ScTi2N3 (Immm, #71), (010) slab by DFT-r2SCAN → energy of hydrogen adsorption with the regularized-restored SCAN (r²SCAN) functional 0.22 eV
Sc6WO12 (R-3, #148), neutral V(Sc) by DFT-r2SCAN → change in net magnetic moment per vacancy 1 μB
NaNi5Ge3 (Cmcm) by DFT-r2SCAN → magnetic moment per atom 0.00 Bohr magnetons per atom
Magnéli phase V5O9, (10-1) slab by r²SCAN+U → E_surf 1.00 J/m²
Ca3MgGe2O8 (P2_1/c, #14) by DFT-HSE06 → computed smallest valence-to-conduction band separation at the same k-point 5.48 eV
CaIn (Pm-3m, #221), (211) slab by r²SCAN+rVV10 → electron work function 3.33 eV
LiSr4B3N6 (Im-3m, #229) by r²SCAN+U ΔSCF, scaled to measurement → est. first 4f-to-5d transition energy of Ce(III) in absorption 2.66 eV
Y3PtGe2 (Pnma, #62), (101) slab by the study of adsorption in HSE06 (starting from r²SCAN's structures) → O adsorption energy (HSE06) -3.174 eV
Sc5Se2 (C2/c), (201) surface by DFT-r2SCAN → electron work function 3.27 eV
Sc8OsAg2 (C2/m, #12) by DFT-HSE06 → computed band gap 0.00 eV
PbGaO(BO3) (Pnma, #62) by DD-r²SCANH with spin-orbit coupling → offset of the lowest direct gap above the band gap computed with DD-r²SCANH 0.07 eV
CuMg2InS4 (Pmn2_1, #31) by DFT-HSE06 → computed band gap 2.50 eV
BaYCuSe3 (Cmcm, #63), (011) slab by r²SCAN+rVV10 → E_surf 0.65 J/m²
Hf3CuGa3 (Cmcm), (113) surface by DFT-r2SCAN → E_surf 1.73 J/m²
trirutile-type nickel tantalate by DFT-HSE06 → maximum on-site magnetic moment 1.73 μB, J_s 0.00 T, magnetic energy difference ΔE = E_other − E_FM (lowest-energy other order) -3 meV per magnetic atom; vs lab value: ordered moment = 1.6 μB (for Ni, 1.5 K, neutron powder diffraction)
La3HgO2 (P4mm, #99) by DFT-r2SCAN (remark: the magnetic order is undecided) → maximum on-site magnetic moment 0.11 μB, J_s 0.06 T, magnitude of the spin polarisation P at the Fermi energy 22 %
KGaH4P4O14 (P-1, #2) by r²SCAN+rVV10 → crystal density 2.89 g/cm3, ΔE vs. competing phases -16 meV/atom, cohesive energy E_c 4.90 eV per atom
Sr12Ga14O33 (I-4, #82) by DFT-r2SCAN → ΔE_f -2.53 eV per atom
Ni3Pt2 (Cmmm, #65) by DFT-r2SCAN → volume per atom 12.6 Å3/atom
niobium tetratelluride (NbTe4) (P4/mcc, #124), (100) slab by r²SCAN+rVV10 → electron work function 4.86 eV
dihafnium silicide (Hf2Si) (I4/mcm, #140), (110) slab by DFT-r2SCAN → E_surf 2.66 J/m²
LaCuO3 (R-3c, #167) by HSEsol → maximum on-site magnetic moment 0.97 μB, J_s 0.00 T
PdAu (R-3m, #166) by DFT-r2SCAN → ΔE_f -0.07 eV per atom
CuSbS (Pnma, #62) by r²SCAN+rVV10 → volume per atom 22.1 Å3/atom